We ran HSE06@PBE on ordered Cd0.5Mg0.5Te in #122 and found that its computed band gap Eg is 2.16 eV.

When MnFe2(010) in #65 (8.0 Å thick) is calculated with DFT (PBE), the computed band gap Eg is 0.00 eV.

When Ti2Mo2CN3 in #44 is calculated with DFT (r2SCAN), the computed band gap Eg is 0.00 eV.

When a sheet of HfSSe in #160 (N = 2 layers) is calculated with PBE0@PBE, the computed band gap Eg is 2.13 eV.

We ran RPBE on Fe4Ni3(110) in #12 (7.9 Å thick) and found that its computed band gap Eg is 0.00 eV.

When BiSb3Se2TeS3 in Cm is calculated with HSE06@PBE, the computed band gap Eg is 0.41 eV.

When ordered Sc0.5In0.5N in #156 is calculated with GW (G₀W₀@PBEsol), the computed band gap Eg is 2.00 eV.

We ran DFT (PBEsol) on the (100) surface of ZrTiN in Cmmm (13.9 Å film) and found that its computed band gap Eg is 0.00 eV.

When the (110) surface of Ta2O5 in Cmmm (7.4 Å film) is calculated with optB88-vdW, the computed band gap Eg is 2.65 eV. When Ta2O5 (phase not stated) is measured, the band gap is 4.0 eV (n-type).

We ran DFT (PBEsol) on RuC2(100) in #59 (5.1 Å thick) and found that its computed band gap Eg is 0.00 eV.

When the (11-20) surface of VNbCN in P3m1 (4.3 Å film) is calculated with DFT (PBEsol), the computed band gap Eg is 0.00 eV.

When hexagonal CdTe(11-20) (6.9 Å thick) is calculated with HSE06@PBE, the computed band gap Eg is 2.55 eV. Measurements on CdTe (P63mc) find a band gap of 1.47 eV (film, UV-Vis absorption).

When the (110) surface of IrCoCdSi in P4mm (4.0 Å film) is calculated with DFT-LDA, the computed band gap Eg is 0.00 eV.

We ran DFT (PBE) on InGaO3 in #148 and found that its computed band gap Eg is 1.48 eV. In experiments on InGaO3 (β-Ga2O3 type, C2/m), the band gap is 3.3 eV (approximate).

We ran DFT-LDA on the (001) surface of scheelite-type SrMoO4 in I41/a (6.1 Å film) and found that its computed band gap Eg is 3.66 eV.

When the (100) surface of TiMn2Sn in Ama2 (8.8 Å film) is calculated with PW91 (remark: doubtful), the computed band gap Eg is 0.00 eV.